## otavite (CdCO3) [R-3c]
PBE+D3(BJ) results
calculated bandgap energy: 2.8 eV

## CsYHgSe3 [Cmcm]
r2SCAN results
atomic volume: 32 Å³ per atom
experimental value: volume 30.65 Å³/atom (153 K, diffraction)

## Cd2ZnTe3 [Cm], In atom occupying a Zn lattice site (In_Zn), 1 in every 5 substituted
LDA results
remark: doubtful: it includes the strain energy of another functional's geometry
substitution energy E_sub: 1.0 eV

## PbZrS3 [Pnma], (010) slab, 7.4-Å-thick slab
LDA results
ionisation energy: 6.1 eV

## hexagonal lanthanum oxide, neutral La vacancy (V_La), biaxial ε_∥ = +2% on (0001), 30 atoms/cell
PBE results
remark: doubtful
net spin magnetization integrated over the cell: 2.996 μ_B

## CaMg2As2 [P-3m1], Sn substituting for As, 1 in 12
PBE results
remark: doubtful
net spin magnetization integrated over the cell: 0.186 μ_B
largest atomic spin magnetic moment: 0.022 μ_B

## CsCl-type CsAu [Pm-3m]
PBE results
lattice parameter a: 4.372 angstrom
density: 6.556 g/cc
mean nearest-neighbour (NN) spacing: 3.786 angstrom
minimum atomic pair distance r_min: 3.786 angstrom
experimental value: a = 4.262 Å (CsCl type), density 7.065 g/cm³ (CsCl type)

## tetragonal bismuth oxychloride, 2D sheet, 3-layer
PBE+D3(BJ) results
electron affinity: 4.8 eV

## MgPbO2 [P4/nmm], (100) slab, 6.4-Å-thick slab
PBE results
electron affinity: 3.4 eV

## YNbO4 [P2/c], neutral Nb vacancy, 24-atom cell
PBEsol results
net spin magnetization integrated over the cell: 5 μ_B
largest atomic spin magnetic moment: 0.748 μ_B

## NaTl-type LiZn
LDA results
remark: doubtful: it includes the strain energy of another functional's geometry
E_form: -0.2 eV/atom

## tellurium, (0001) surface slab, about 14 Å thick, with sulfur in place of the outermost tellurium
PBEsol+D3(BJ) results
work function Φ: 5.4 eV

## ordered Ga0.2Al0.8Sb [Imm2], (100) slab, 8.7-Å-thick slab
PET-OMAD-S+D3(BJ) (machine-learned potential) results
surface energy γ: 0.8 J m⁻²

## ordered Cd0.25Hg0.75Te [P-43m]
LDA results
remark: doubtful: it includes the strain energy of another functional's geometry
enthalpy of mixing ΔH_mix from the F-43m end members CdTe and HgTe: 3.154 meV/atom

## LN-type zinc metastannate, (11-20) slab, 8.0-Å-thick slab
PBE results
surface energy γ: 1.2 J m⁻²

## ordered Zr0.5Ti0.5O2 [Pmma], (100) slab, 3.9-Å-thick slab
PBEsol results
mean nearest-neighbour (NN) spacing: 1.891 angstrom
film thickness t from the outermost nuclear positions: 2.454 angstrom
minimum atomic pair distance r_min: 1.753 angstrom

## HfSiC2 [R3m], P substituting for C (next to 3 Hf and 1 Si), under +2.25% of biaxial strain in the (0001) plane (on the ordered crystal's own axes), 7.14% P
HSEsol results
remark: doubtful: the moment doesn't fit the electron count, so bands are partly filled on this k-mesh
calculated widest gap in the density of states around E_F: 1.239 eV
calculated ε(lowest unoccupied) − ε(highest occupied): 0.000 eV
net spin magnetization integrated over the cell: 0.521 μ_B
largest atomic spin magnetic moment: 0.046 μ_B

## ScSb3Se2Te4, sheet
PBE results
calculated widest gap in the density of states around E_F: 0.809 eV
calculated ε(lowest unoccupied) − ε(highest occupied): 0.809 eV

## MgCdZnO3 [P3m1]
PBE results
E_form: -1.6 eV/atom

## α-cristobalite silica, (100) slab, 4.9-Å-thick slab
LDA results
ionisation energy: 8.8 eV
experimental value: SiO2 (amorphous): ionisation energy 9.4 eV

## WMo2CrN4 [P-3m1], neutral Mo antisite on the Cr site (Mo_Cr), 32-atom supercell
r2SCAN results
electronic density of states near the Fermi level (within about 0.4 eV): 0.444 states/eV per atom

## Ta2MoCo [Fm-3m], (110) slab, 8.8-Å-thick slab
PBEsol results
magnetic moment per atom: 0.1 μB per atom

## Pt3Cd [Pm-3m], As atom occupying a Cd lattice site (As_Cd), 1 in every 8 substituted
r2SCAN results
substitution energy E_sub: 0.6 eV

## alpha-quartz GeO2 [P3121], (0001) surface, 5.7 Å film
PBE0@PBE results
electron affinity: 5.3 eV